{"formula": "stishovite (SiO2)", "sg": "P42/mnm", "case": "(100) surface, 6.4 Å film", "xc": "GGA-PBE", "E_vac − E_VBM [eV]": 8.73, "measured": "SiO2 (amorphous): ionisation energy 9.4 eV"}
{"formula": "rhombohedral ordered YAl0.5Ga0.5O3", "sg": "R-3", "xc": "HSE06@PBE", "calculated energy gap [eV]": 6.87}
{"formula": "orthorhombic ZrS2(100)", "sg": "Pca2_1", "case": "slab thickness = 9.6 Å", "xc": "LDA", "calculated energy gap [eV]": 1.18, "measured": "bulk ZrS2 (P-3m1): band gap 1.82 eV"}
{"formula": "orthorhombic NiZnAs2Te2", "sg": "Pmn2_1", "xc": "r²SCAN+rVV10", "density of states N(E) averaged over approximately E_F ± 0.4 eV [states/eV per atom]": 0.236}
{"formula": "orthorhombic ScVSi4", "sg": "F222", "xc": "GGA-PBEsol", "Debye temperature (elastic) [K]": 686.1}
{"formula": "SnGeBi3SbSe8", "case": "freestanding sheet", "xc": "r²SCAN", "remark": "doubtful: it includes the strain energy of another functional's geometry", "ΔH_f [eV per atom]": -0.32}
{"formula": "orthorhombic MnOF", "sg": "Pnma", "case": "freestanding sheet, 2-layer slab", "xc": "rev-vdW-DF2", "density of states N(E) averaged over approximately E_F ± 0.2 eV [states/eV per atom]": 0.236, "DOS spin polarization near E_F [%]": 100, "maximum local spin moment [Bohr magnetons]": 3.711}
{"formula": "rhombohedral MgAl2O4", "sg": "R3m", "case": "Sn_Al center (4-fold site), sublattice concentration 1/8", "xc": "r²SCAN", "total spin moment m_s of the cell [Bohr magnetons]": 0.993, "maximum local spin moment [Bohr magnetons]": 0.309}
{"formula": "monoclinic KY2AgO4(010)", "sg": "C2/m", "case": "slab thickness = 5.1 Å", "xc": "GGA-PBEsol", "average distance from each atom to its closest neighbor [Å]": 2.201, "slab thickness between the outermost nuclei [Å]": 3.566, "minimum interatomic distance [Å]": 2.081}
{"formula": "trigonal SnSi2CGe2", "sg": "P3m1", "case": "As_Ge center (3-fold site), ε_biaxial = -2%, strain plane (0001) in the ordered-cell basis, doping level 1/8", "xc": "GGA-PBEsol", "energy of substitution [eV]": 0.32}
{"formula": "6H-ZnS", "sg": "P63mc", "case": "neutral S vacancy (site 2 of 3), 36-atom cell", "xc": "HSE06@PBE", "calculated largest E_g near the Fermi energy [eV]": 2.612, "calculated energy gap between occupied and unoccupied states [eV]": 2.612, "measured": "undoped ZnS (6H, P63mc): band gap 3.84 eV"}
{"formula": "LaAgO2", "sg": "R-3m", "case": "(11-20) surface, 3.8 Å film", "xc": "PBE+D3", "E_vac − E_VBM [eV]": 4.75}
{"formula": "orthorhombic MnFeP2(010)", "sg": "Pmn2_1", "case": "slab thickness = 15.5 Å", "xc": "PET-OMat-S (machine-learned potential)", "surface energy per unit area [J/m2]": 2.28}
{"formula": "CaAl2Si2", "case": "(11-20)-oriented film, thickness ≈ 8 Å", "xc": "GGA-PBE", "EA [eV]": 3.48}
{"formula": "α-Mg3Sb2", "case": "Ag_Mg center (6-fold site), (0001)-oriented, in-plane biaxial strain of -1.5%, 1 of 27 sites doped", "xc": "PBEsol+D3", "remark": "doubtful", "total spin moment m_s of the cell [Bohr magnetons]": 0.500, "maximum local spin moment [Bohr magnetons]": 0.056}
{"formula": "tetragonal ordered Ta0.5Nb0.5SF2", "sg": "P4/mmm", "case": "neutral Nb_Ta center, 32-site supercell, all Δμ = 0 relative to the elemental phases", "xc": "GGA-PBEsol", "defect formation energy [eV]": -0.21}
{"formula": "Sc2YAlSi4O14", "sg": "C2", "xc": "r²SCAN", "average nearest-neighbor distance around Y (CN = 6) [Å]": 2.226, "average nearest-neighbor distance around Al (CN = 6) [Å]": 1.968}
{"formula": "monoclinic Hf2ZrSe6", "sg": "C2/m", "xc": "PBE+D3(BJ)", "average layer-to-layer distance [Å]": 6.064}
{"formula": "TaC", "sg": "F-43m", "xc": "PW91", "density of states N(E) averaged over approximately E_F ± 0.2 eV [states/eV per atom]": 0.356, "average band velocity magnitude at E_F [10⁵ m/s]": 6.973}
{"formula": "rock salt NaF", "xc": "GW (G0W0@PBE)", "calculated energy gap [eV]": 10.45, "measured": "band gap 11.6 eV (NaCl structure)"}
{"formula": "tetragonal LuH2", "sg": "I4/mmm", "case": "neutral V_Lu center, 24-atom simulation cell, -2% equibiaxial strain parallel to (001)", "xc": "optB88-vdW", "density of states N(E) averaged over approximately E_F ± 0.4 eV [states/eV per atom]": 0.192}
{"formula": "hexagonal LiIr(11-20)", "sg": "P-6m2", "case": "slab thickness = 5.3 Å", "xc": "GGA-PBEsol", "average distance from each atom to its closest neighbor [Å]": 2.530, "slab thickness between the outermost nuclei [Å]": 4.889, "minimum interatomic distance [Å]": 2.414}
{"formula": "BiSbSeTe2", "case": "freestanding sheet", "xc": "HSE", "EA [eV]": 4.42}
{"formula": "rock salt SnSe(110)", "case": "slab thickness = 8.4 Å", "xc": "HSE", "E_vac − E_VBM [eV]": 4.78, "measured": "SnSe (orthorhombic (GeS-type, Pnma)): ionisation energy 4.92 eV ((100) face, XPS secondary cut-off)"}